Calculated properties

α-sodium hydroxide, at 3 GPa / PBE+D3 / average volume per atom 9.5 A^3/atom; vs experimental value: NaOH (P21/m) at ambient pressure: volume 10.98 Å³/atom (diffraction)
rhombohedral Ca2P in #166 / PBE+D3(BJ) / average volume per atom 32.7 A^3/atom
Zn7S4Se3 in R3m, R3m order with 29% unlike pairs / PET-OMat-S+D3(BJ) (machine-learned potential) / average volume per atom 20.8 A^3/atom
Zn2SSe in R3m / PBE+D3 / average volume per atom 21.1 A^3/atom